Simulation summary

r2SCAN+D3(BJ) gives 3R-TaS2 ((0001)-plane biaxial strain: -1%) a V/N of 19.1 Å3/atom. Experimentally, unstrained TaS2 (Fmm2) has a volume of 35.06 Å³/atom (diffraction).
MACE-MPA-0 (machine-learned potential) gives Sc2NbVO8 in I-4m2, #119 a V/N of 12.8 Å3/atom.
rev-vdW-DF2 predicts that AsF3 in P63, #173 (under an applied pressure of 4 GPa) has a V/N of 13.5 Å3/atom.
PBEsol predicts that Lu2NO in R-3m, #166 has a V/N of 12.7 Å3/atom.
r2SCAN gives VCu2Ge in I4/mmm, #139 (uniaxial strain ∥ [110]: -1%) a V/N of 12.9 Å3/atom.
PET-OMAD-S (machine-learned potential) predicts that La2Pd3CuGa4 in P-4m2, #115 (uniaxial strain ∥ [100]: -2.4%) has a V/N of 18.8 Å3/atom.
optPBE-vdW predicts that In2S2Te in R3m, #160 has a V/N of 26.5 Å3/atom.
PBEsol gives Sc3Hf2TiIr6 in Cmmm, #65 a V/N of 16.3 Å3/atom.